Calculated properties

Formula  Space group  Case  lab value  Functional  Remark  Result
PtNi3Ge4  Pm  +4.5% biaxial strain in the (001) plane  -  GGA-PBE  -  longest distance from Ge to its first shell of neighbours 2.992 Å; strain normal to the (001) plane -5.079 %
Hf3VC2N2  R3m  -  -  GGA-PBEsol  -  volume 11 Å³/atom
Cs2CaH2Cl2  P4/mmm, no. 123  on the lattice of Rb2CaH2Cl2  -  r²SCAN+rVV10  -  calculated band gap 4.3 eV
Ta5V2C6Si  R3m, no. 160  -  -  SevenNet-l3i5 (machine-learned potential)  -  volume 11 Å³/atom
CdSiP2  P3m1, no. 156  -  -  r²SCAN+rVV10  -  density of states within about 0.2 eV of the Fermi level 0.294 states/eV per atom; mean Fermi velocity 3.404 10⁵ m/s
CdSnSeTe  Pmm2  on the lattice of CdZnSeTe  -  DFT-LDA  -  density of states within about 0.2 eV of the Fermi level 0.304 states/eV per atom; mean Fermi velocity 4.501 10⁵ m/s
α-PbO2  Pbcn  -  volume = 13.49 Å³/atom (diffraction)  DFT-LDA  doubtful: it relaxed to a cell whose proportions differ from the given one's by over 8%  volume 13 Å³/atom
ordered W0.5Mo0.5N  P3m1, no. 156  -0.8% biaxial strain in the (0001) plane  -  PET-OMat-S (machine-learned potential)  -  volume 10 Å³/atom